Simulation summary

| Compound | Symmetry | System | Theory | Remark | Result | observed |
|---|---|---|---|---|---|---|
| InGa7Te2Se6 | P3m1 | neutral H interstitial, 48-atom cell, from the pure elements | HSE06+D3(BJ) | doubtful: it includes the strain energy of another functional's geometry | formation energy 1.90 eV | - |
| TlHClBr | Cm | - | optB88-vdW | doubtful: it includes the strain energy of another functional's geometry | ΔEf -0.85 eV atom⁻¹ | - |
| TaTi₂Zr₃N₆ | C2/m | - | PET-OMAD-S (machine-learned potential) | - | lowest ω_opt(Γ) (< 0 if imaginary) 100.1 cm^-1 | - |
| Ta₂ZnN₄ | Fd3̄m | - | GGA-PBEsol | - | calculated largest energy gap near the Fermi level 0.213 eV; calculated electronic gap between occupied and empty levels 0.213 eV | - |
| VPt3S2Se6 | - | sheet | r²SCAN | - | maximum spin magnetic moment on a single atom 1.293 Bohr magnetons | - |
| Ag₂Pd | Pnma | (001)-oriented surface, 9.1 Å thick layer | optB88-vdW | - | DOS within ~0.2 eV of EF 0.347 states/eV per atom | - |
| Y2MnSe4 | I41/amd | In substituting for Mn, 1 in 4 | mBEEF | doubtful: the moment doesn't fit the electron count, so bands are partly filled on this k-mesh | total spin magnetic moment of the cell 14.89 Bohr magnetons; maximum spin magnetic moment on a single atom 4.479 Bohr magnetons | - |
| Cu₂Nb | P6/mmm | (112̄0)-oriented surface, 8.5 Å thick layer | HSE | - | DOS within ~0.2 eV of EF 0.614 states/eV per atom | - |
| FeSi₂ | Cmce | Au dopant on a Fe site (Au_Fe) (site 2 of 2), 1/8 substitution | HSE | doubtful | total spin magnetic moment of the cell 3 Bohr magnetons; maximum spin magnetic moment on a single atom 1.213 Bohr magnetons | - |
| ZrSeTe | P6₃mc | 2D sheet, 1-layer slab | r²SCAN+D3(BJ) | - | nearest-neighbor distance averaged over all atoms 2.762 Å; thickness t measured between outermost atomic centres 3.317 Å; a-axis length 3.899 Å | - |
| Ru₃MoTi₄ | P4/mmm | - | r²SCAN | - | a-axis length 3.077 Å; lattice parameter c 12.45 Å | - |
| Pd₆Y₂B | P4/mmm | neutral missing Pd atom (v_Pd) (13-fold site), cell size N_atoms = 36 | r²SCAN | - | DOS within ~0.4 eV of EF 0.337 states/eV per atom | - |
| B8 AlP | - | Ir dopant on an Al site (Ir_Al), doped with 2.78% iridium | HSE | doubtful | DOS within ~0.4 eV of EF 0.136 states/eV per atom | - |
| Ga4Se3S | Cm | - | PET-MAD-S 1.6+D3(BJ) (machine-learned potential) | - | mixing energy relative to GaSe and GaS in the P6̄m2 structure 6.314 meV atom⁻¹ | - |
| Sc₅SiSe₄ | I4/m | (100)-oriented surface, 8.6 Å thick layer | r²SCAN | - | surface energy per unit area 0.96 J/m² | - |
| Zr3N2S | P63/mmc | C substituting for S, 1 in 6 | r²SCAN | - | DOS within ~0.4 eV of EF 0.346 states/eV per atom | - |
| A15 AuTa₃ | - | - | HSEsol | - | volume 17.3 Å3/atom | volume = 17.78 Å³/atom (diffraction) |
| Na5Cl4Br | C2/m | - | GGA-PBEsol | - | volume 22.8 Å3/atom | - |
| Co₅Cr | Cm | (010)-oriented surface, 4.9 Å thick layer | MEAM (force field) | - | surface energy per unit area 1.99 J/m² | - |
| In₂AgAuNi | P3m1 | - | r²SCAN | - | volume 19.0 Å3/atom | - |
| InCuAg₃ | Pnma | (100)-oriented surface, 10.5 Å thick layer | GGA-PBEsol | - | surface energy per unit area 1.20 J/m² | - |
| In₂SSe₂ | C2/m | 2D sheet, 2-layer stack | HISS | - | IP 7.03 eV | - |
| Mg3PdZn | C2/m | (001) surface, 11.3 Å film | r²SCAN+SOC | doubtful: it includes the strain energy of another functional's geometry | surface energy per unit area 1.13 J/m² | - |
| PtPdTa₆ | Pm3̄ | - | DFT-LDA | - | ΔEf -0.31 eV atom⁻¹ | - |